Task: estimate the HSE06 result for K2MnCl4Br2 (I4/mmm) ((001) in-plane biaxial strain of +2.4%) (remark: without LO-TO splitting).
Answer: ω_max(Γ) 355 cm^-1

Q: What does LDA give for MgTiF6 (Fm-3m) (with the lattice vectors of MgZrF6)?
A: The calculated band gap is 4.43 eV.

Q: What does HSE06 give for Ti6HfNb2In3 (Cmmm) (biaxially strained by +2.4% in the (001) plane, cell otherwise fixed)?
A: The DOS near E_F (about ±0.4 eV) is 0.759 states/eV per atom, the elastic strain energy is 17.49 meV/atom and the half-trace of the in-plane stress tensor (compression negative) is 5.864 GPa.

Q: What does GW (G0W0 from r2SCAN) give for TeS2 (C2)?
A: The calculated direct gap E_g,dir is 2.316 eV.

Task: estimate the rVV10 result for TaMnTe4 (P2/m).
Answer: net magnetization 0.57 μB/atom

Q: What does r2SCAN give for Ba2NH (P-3m1)?
A: The cell length a is 3.915 Å, the lattice parameter c is 6.943 Å, the mass density is 5.219 g cm⁻³ and the mean nearest-neighbour distance is 2.792 Å.

Q: What does LDA give for 2H-ZnS (uniaxial [11-20] strain of +1.2%)?
A: The average volume per atom is 19.1 Å3/atom.
In experiments on unstrained ZnS (P63mc), the volume is 19.81 Å³/atom (diffraction).

Task: estimate the GW (G0W0 from HSE06) result for LiAgMgSiSe3Te (P1).
Answer: calculated band gap 2.77 eV

Task: estimate the PET-OMAD-S (machine-learned potential) result for RbCdInBr6 (P312).
Answer: incompressibility 11 GPa

Q: What does DD-RSH-CAM give for rhombohedral BaTiO3 (R3m)?
A: The calculated band gap is 5.07 eV.
Experiment gives BaTiO3 (tetragonal, P4mm) a band gap of 3.3 eV.

Task: estimate the PBEsol result for AgLiHgSiS4 (I-4) (remark: without LO-TO splitting).
Answer: ω_max(Γ) 513 cm^-1

Q: What does r2SCAN give for TiRhCu2 (I4/mmm)?
A: The DOS near E_F (about ±0.2 eV) is 0.392 states/eV per atom, the average Fermi velocity is 4.130 10⁵ m/s, the intraband plasma frequency ω_p (isotropic average) is 4.327 eV, the Drude plasma frequency for light polarized in the basal plane is 4.725 eV, the unscreened plasma frequency along c is 3.391 eV and the directionally averaged resistivity–mean free path product is 14.36 10⁻¹⁶ Ω m².

Task: estimate the r2SCAN+D3(BJ) result for KBe2BO3F2 (R32).
Answer: average volume per atom 11.3 Å3/atom
Experimentally, it has a volume of 11.78 Å³/atom (diffraction).

Task: estimate the PBEsol result for AlIn3Sb4 (P-43m) (remark: doubtful: two programs disagree under PBEsol).
Answer: average lattice thermal conductivity at 300 K 10.33 W/m-K and orientation-averaged phonon thermal conductivity at 300 K for isotopically pure material 10.38 W/m-K

Task: estimate the r2SCAN result for MgZnO2 (P3m1) (uniaxial [0001] strain of +1.5%).
Answer: elastic strain energy 0.887 meV/atom and σ (uniaxial, tension positive) 1.940 GPa

Task: estimate the HSE06 result for Y3Ru2Au (P4/mmm) (uniaxial [100] strain of -1.5%).
Answer: calculated band gap 0.00 eV